DFT results

Ta8CoSi3 in P422 by GGA-PBEsol => volume 15.7 Å³ per atom
AuLaSe2 in C2/m, -1% biaxial strain parallel to (001) by rMS-RPBEl => volume 32.0 Å³ per atom
η-AuSn4 in Ccce, -1.6% biaxial strain parallel to (010) by HISS+SOC => volume 24.6 Å³ per atom [experiment: unstrained AuSn4 (Aea2): volume 24.84 Å³/atom (diffraction)]
ordered W0.5Mo0.5Ge0.5Si1.5 in P4/mmm by MS-B86bl => volume 13.8 Å³ per atom
CaO6Pb2Pt in Cmmm, +4.5% axial strain in the [100] direction by MS-B86bl => volume 15.0 Å³ per atom
Rb2Li2ThO4 in C2/m by r²SCAN+D4 => volume 17.0 Å³ per atom
CaInMg in I4/mmm by rMS-RPBEl => volume 29.3 Å³ per atom
CaN2Zr in R-3m, +0.5% biaxial strain parallel to (0001) by r2SCAN meta-GGA => volume 13.4 Å³ per atom
AlLaLi2O4 in I-42m by optB88-vdW => volume 11.5 Å³ per atom
Ba3OS2 in P-3m1 by GGA-PBEsol => volume 27.5 Å³ per atom
CsK2I3 in P-3m1 by rSCAN => volume 49.2 Å³ per atom
PbS3Sr2 in P-3m1 by r²SCAN+D3(BJ) => volume 27.0 Å³ per atom
B1 FNa, +1.5% biaxial strain parallel to (111) by PET-OMat-S+D3(BJ) (machine-learned potential) => volume 12.6 Å³ per atom [experiment: unstrained FNa (Fm-3m): volume 12.49 Å³/atom (341 K, diffraction)]
S8SiV4 in F-43m by r2SCAN meta-GGA (remark: doubtful) => volume 17.1 Å³ per atom
BaCl6Na2Sn in R3 by HSE06 hybrid DFT => volume 30.0 Å³ per atom
Zn2GeSeS3 in Cm by GGA-PBEsol => volume 21.4 Å³ per atom
AlMoSi in Fdd2 by SOGGA => volume 14.0 Å³ per atom
ordered Mg0.4Zn0.6O in I4/mmm by r2SCAN meta-GGA => volume 9.6 Å³ per atom
ordered In0.4Ga0.6As0.8Sb0.2 in R3m, +2% biaxial strain parallel to (0001) by GGA-PBEsol => volume 26.8 Å³ per atom
BiKS2 in R3m, P = 3 GPa by optB88-vdW => volume 26.3 Å³ per atom [experiment: BiKS2 (R-3m) at ambient pressure: volume 27.18 Å³/atom (293 K, diffraction)]
AgGe2PdSr in F222 by vdW-DF3-opt1 => volume 20.2 Å³ per atom
Ga6N8SnZn in P-42m by r2SCAN meta-GGA => volume 11.9 Å³ per atom
Ta2NbRu in P4/mmm by HSE06 hybrid DFT => volume 16.5 Å³ per atom
ordered In0.2Al0.8As0.2Sb0.8 in R3m by BEEF-vdW => volume 30.4 Å³ per atom
GaIn4N2Sb3 in R3m by GGA-PBEsol => volume 24.8 Å³ per atom
ordered Cd0.375Hg0.25Zn0.375S in P3m1, -2% biaxial strain parallel to (0001) by HSE06 hybrid DFT => volume 22.9 Å³ per atom
GeSi6C in R3m, +0.8% uniaxial strain along [1-100] by r2SCAN meta-GGA => volume 18.2 Å³ per atom
Na2S4SnTh in P2/m by HISS+SOC => volume 24.6 Å³ per atom
Al4GaInP6 in P3m1, -3% biaxial strain parallel to (0001) by GGA-PBEsol => volume 20.3 Å³ per atom
ordered TlCd0.5Zn0.5F3 in P4/mmm by GGA-PBEsol => volume 15.6 Å³ per atom
Ta4WRu in P4/mmm by HSE06 hybrid DFT => volume 16.8 Å³ per atom
Ca3BiBrCl2 in P4/mmm by r²SCAN+D4 => volume 31.3 Å³ per atom